Computed values

r2SCAN+U+rVV10 run on V7Ba8O22 (space group No. 12) finished: volume = 15 Å3/atom; vs measured: V7Ba8O22 (R-3m): volume = 14.90 Å³/atom (diffraction)
HSE06+D3 run on SnHgAg2Te2Se2 (space group No. 5) finished: volume = 29 Å3/atom
r2SCAN meta-GGA run on Cr3Ta2Si(21-30) surface (space group No. 194), without spin polarization finished: surface energy γ = 3.5 J/m²
DFT (PBEsol) run on MoSc (space group No. 129) finished: density = 6.19 g/cm³, energy relative to the most stable decomposition products = -2 meV per atom, electronic density of states at the Fermi level N(EF) = 0.74 per eV per atom
r2SCAN+rVV10 run on Pb2IrLa5(010) surface (space group No. 55) finished: surface energy γ = 1.0 J/m²
r2SCAN meta-GGA run on Be3W (space group No. 166) finished: E_f = -0.2 eV atom⁻¹
r2SCAN meta-GGA run on Sc4Ge3(100) surface (space group No. 220) (remark: on the second side of (100), with the saddle 0.53 eV below the gas) finished: Ea(NH3(g) dissociative adsorption, r2SCAN) = 0.00 eV
HSE06 with spin-orbit coupling run on CdBa2As2 (space group No. 36) finished: calculated Eg = 1.0 eV
r2SCAN meta-GGA run on FeWB(210) surface (space group No. 62) finished: non-dissociative H2O adsorption energy with the r2SCAN functional = -0.97 eV
band alignment (HSE06, as a correction to r2SCAN+rVV10) run on WNb2Ba4O12(11-20) surface (space group No. 160) (remark: a learned potential puts a cut that couldn't be used 0.38 J/m² lower) finished: min(CBO, VBO) with respect to rutile TiO2 (HSE06) = -0.93 eV, HSE06 hole injection barrier from rutile TiO2 = -0.93 eV, CBO with respect to rutile TiO2 (HSE06, lowest-energy surface) = 1.72 eV
r2SCAN meta-GGA run on Pd5Ba(11-21) surface (space group No. 191) finished: surface energy γ = 1.2 J/m²
r2SCAN meta-GGA run on SnAlAgS4(110) surface (space group No. 95) finished: surface energy γ = 0.5 J/m²
r2SCAN meta-GGA run on YSc2N3 (space group P-3m1) finished: volume = 12 Å3/atom
HSE06 hybrid DFT run on silver indium molybdate (space group No. 5) finished: calculated Eg = 1.8 eV; vs measured: AgInMo2O8 (phase not stated): optical gap = 2.25 eV (powder, nanostructure, hydrothermal nanosheets, UV-vis diffuse reflectance)
r2SCAN+rVV10 run on Pd2Li2H (space group No. 123) finished: volume = 11 Å3/atom
r2SCAN meta-GGA run on PrAsO4 (space group I41/a) finished: E_f = -2.6 eV atom⁻¹
r2SCAN meta-GGA run on Ta2ThO7 (space group No. 12) finished: single-particle level of the hole polaron measured from the VBM = 2.20 eV, stabilisation energy of the self-trapped hole relative to the delocalised hole = 0.82 eV
r2SCAN+rVV10 run on NbRhTe5 (space group Cmcm), (010) surface finished: surface energy γ = 0.2 J/m²
r2SCAN meta-GGA run on Mo2O3 (space group P4/mbm) finished: density = 5.95 g/cm³, energy relative to the most stable decomposition products = 131 meV per atom, E_coh = 5.72 eV atom⁻¹, electronic density of states at the Fermi level N(EF) = 0.16 per eV per atom
r2SCAN meta-GGA run on ordered YTe0.5Se0.5 (space group No. 160) finished: E_f = -1.8 eV atom⁻¹
r2SCAN meta-GGA run on SmTiGe (space group I4/mmm) finished: E_f = -0.8 eV atom⁻¹
r2SCAN meta-GGA run on Fe9ZrHf2(0001) surface (space group No. 166) finished: surface energy γ = 2.3 J/m²
r2SCAN+rVV10 run on AlCuTeS(101) surface (space group No. 24) finished: surface energy γ = 0.5 J/m²
r2SCAN meta-GGA run on CrFeY2O6 (space group No. 14), neutral oxygen vacancy defect (v(O)), μ_O at the O-rich limit finished: E_f = 5.3 eV
r2SCAN meta-GGA run on elemental tantalum (space group No. 229), single lutetium impurity atom finished: enthalpy of solution of Lu substituting for Ta = 1.50 eV, solution energy of Lu on the Ta site at saturation = 1.50 eV, Lu_Ta defect relaxation volume ΔV_rel = 6.6 Å^3
r2SCAN meta-GGA run on Ca3NiMnO6 (space group R-3c) finished: largest atom-resolved magnetic moment = 2.46 Bohr magnetons, saturation magnetic polarisation Js = 0.00 T, energy change from FM to the most stable non-FM ordering = -19 meV per magnetic atom; vs measured: ordered moment = 2.2 μB (for Mn, neutron powder diffraction)
r2SCAN+rVV10 run on In2MgN2 (space group No. 166), neutral nitrogen vacancy defect (v(N)) finished: change in net spin moment caused by a single vacancy = 0.00 Bohr magnetons
r2SCAN meta-GGA run on delafossite AgInO2 (space group R-3m) finished: ε_elec from r2SCAN = 5.08
r2SCAN+rVV10 run on Bi16Al31MnP16 (space group No. 5) (remark: the magnetic order is undecided) finished: total magnetic moment per atom = 0.1 μB per atom
r2SCAN meta-GGA run on Co3Nb3C (space group No. 227) finished: volume = 13 Å3/atom
a hybrid's calculation of manganese's light (HSE06 ΔSCF on r2SCAN+U's structure, scaled to measurement) run on strontium magnesium tetrafluoride (space group No. 36) finished: Mn²⁺ emission energy = 1.983 eV
HSE06 hybrid DFT run on Sc2TeS2 (space group Immm) finished: calculated minimum direct band gap = 2.09 eV, calculated Eg (with SOC) = 1.46 eV